| formula | space group | method | result | observed |
|---|---|---|---|---|
| CaPt₃Sn₂ | P6/mmm, No. 191 | HSE06 hybrid DFT | computed band gap Eg 0.00 eV | - |
| GaVI₄ | P2/m, No. 10 | r2SCAN+U+rVV10 | minimum V–I interatomic distance 2.83 Å; minimum Ga–I interatomic distance 2.94 Å | - |
| CaNiO₃ | I4/mcm, No. 140 | r2SCAN+U | principal EFG component Vzz at the Ca site -3.23 ×10²¹ V/m²; asymmetry parameter of the electric field gradient at Ca 0.00; size of the Ca NMR quadrupolar coupling CQ 3.18 MHz; highest Ca NQR frequency 0.682 MHz; principal EFG component Vzz at the Ni site 1.48 ×10²¹ V/m²; asymmetry parameter of the electric field gradient at Ni 0.00 | - |
| MgCuAu₁₄ | P4/mmm, No. 123 | r2SCAN meta-GGA | reflectance dip wavelength 460 nm; dip reflectivity R_dip 42 % | - |
| NaDyNiWO₆ | P2₁, No. 4 | r2SCAN+U | C46 -0.5 GPa | - |
| UI₄Br | P1̄, No. 2 | r2SCAN+rVV10 | U spin moment magnitude (with SOC) 1.20 μ_B | - |
| BaUTe₄ | C2/m, No. 12 | r2SCAN+rVV10 | plasma energy 2.49 eV; vF,rms 4.29 ×10⁵ m/s; ρ0 × λ 66.0 ×10⁻¹⁶ Ω m²; lowest free-carrier plasma energy 0.26 eV; plasma frequency along the direction where it is highest 4.29 eV; electrical resistivity times electron mean free path (ρ·λ) for transport along the best axis 24.0 ×10⁻¹⁶ Ω m² | - |
| Yb(IO₃)₃·2H₂O | P1̄, No. 2 | r2SCAN+rVV10 | atomic volume 12.1 Å^3/atom | volume = 12.66 Å³/atom (diffraction) |